Simulation summary

Task: estimate the CHGNet 0.3.0 (machine-learned potential) result for SnGeSi [Imm2] (+0.8% biaxial strain in the (100) plane) (remark: doubtful: it relaxed to a cell whose proportions differ from the given one's by over 8%).
Answer: cell volume per atom 26.4 Å^3/atom

Task: estimate the vdW-DF-cx result for Ta4VCr2N7 [C2/m] (remark: doubtful).
Answer: calculated electronic band gap 0.00 eV

Task: estimate the DFT (PBE) result for Sc6InN7 [C2/m].
Answer: formation enthalpy -1.60 eV atom⁻¹

Task: estimate the rVV10 result for Hf3ZrS8 [C2/m] (+1.6% uniaxial strain along [001]).
Answer: calculated direct gap E_g,dir 0.778 eV

Q: What does PET-MAD-S 1.6 (machine-learned potential) give for Co3S4 [Fd-3m] (+1.6% uniaxial strain along [001])?
A: The ΔE vs. the undeformed cell is 2.182 meV/atom and the longitudinal stress in uniaxial tension (+) or compression (−) is 3.018 GPa.

Q: What does MACE-MPA-0 (machine-learned potential) give for CdZn3Se4 [P-43m] (+1.6% biaxial strain in the (001) plane, other dimensions held)?
A: The ΔE vs. the undeformed cell is 4.306 meV/atom and the average of the two in-plane principal stresses (tension taken as positive) is 1.643 GPa.

Task: estimate the DFT (PBEsol) result for Ti2WMoSi4 [Pmm2].
Answer: wavenumber of the lowest-lying optical phonon at the Brillouin zone centre (negative if imaginary) 111.3 cm^-1

Q: What does DFT (PBE) give for AgAl3 [P4/mmm]?
A: The cell volume per atom is 16.7 Å^3/atom.

Q: What does PET-OMat-S+D3(BJ) (machine-learned potential) give for Hg5S3SeTe [Imm2] (P = 8 GPa)?
A: The cell volume per atom is 25.2 Å^3/atom.

Q: What does DFT-LDA give for CdHfO3 [Cm] (remark: doubtful: it includes the strain energy of another functional's geometry)?
A: The formation enthalpy is -2.72 eV atom⁻¹.

Task: estimate the DFT (PBEsol) result for AgCuGa2Se4 [I-4] (-2.25% uniaxial strain along [110], other dimensions held).
Answer: ΔE vs. the undeformed cell 4.003 meV/atom and longitudinal stress in uniaxial tension (+) or compression (−) -2.471 GPa

Task: estimate the rSCAN result for InGaAlP3 [P3m1].
Answer: conduction-band effective mass 0.15 mₑ

Q: What does AM05 give for Hf2VWMn4 [R-3m]?
A: The density of states within about 0.2 eV of the Fermi energy is 0.656 states/eV per atom and the maximum spin magnetic moment on a single atom is 0.004 μ_B.

Q: What does DFT (PBEsol) give for TiNiSi2 [P4/mmm]?
A: The density of states within about 0.2 eV of the Fermi energy is 0.476 states/eV per atom and the average v_F is 4.319 10⁵ m/s.

Task: estimate the PBE+D3(BJ) result for TaTiS2Te2 [P-6m2].
Answer: density of states within about 0.2 eV of the Fermi energy 0.836 states/eV per atom

Task: estimate the bond-order (force field) result for zincblende GaAs ((001) in-plane biaxial strain of -1%).
Answer: wavenumber of the lowest-lying optical phonon at the Brillouin zone centre (negative if imaginary) 308.4 cm^-1

Q: What does DFT (PBEsol) give for SnGeSi2O8 [Pm]?
A: The cell volume per atom is 9.3 Å^3/atom.

Q: What does Stillinger-Weber (force field) give for ZnHgSeTe [P3m1]?
A: The C44 is 20.04 GPa, the ν_VRH is 0.346, the polycrystalline P-wave velocity is 3.379 km/s, the transverse wave speed c_T in a polycrystalline solid is 1.641 km/s and the Debye characteristic temperature from elastic data is 181.5 K.

Q: What does DFT (PBEsol) give for Te2O3Se3 [Cmm2] (P = 4 GPa)?
A: The density of states within about 0.2 eV of the Fermi energy is 0.613 states/eV per atom.

Q: What does PET-OMat-S (machine-learned potential) give for La3Ta2N3O4 [I-4m2] (under uniaxial strain of -0.75% in the [110] direction)?
A: The cell volume per atom is 14.3 Å^3/atom.

Q: What does PET-OMat-S (machine-learned potential) give for Sn3C2Ge [Imm2] (remark: without LO-TO splitting)?
A: The maximum zone-center phonon frequency (no LO-TO splitting) is 535 cm^-1.

Q: What does DFT (PBEsol) give for Pb3ZrTi2O9 [Pm]?
A: The minimum first-shell coordination distance d_min of Pb is 2.432 Å and the maximum first-shell bond length around lead is 2.910 Å.

Task: estimate the DFT (PBE) result for tetragonal BaO2.
Answer: cell volume per atom 17.0 Å^3/atom
When BaO2 (I4/mmm) is measured, the volume is 16.33 Å³/atom (diffraction).

Task: estimate the DFT-LDA result for CuGaO2 [P3m1].
Answer: cell volume per atom 11.6 Å^3/atom
Experimentally, CuGaO2 (R-3m) has a volume of 11.32 Å³/atom (diffraction).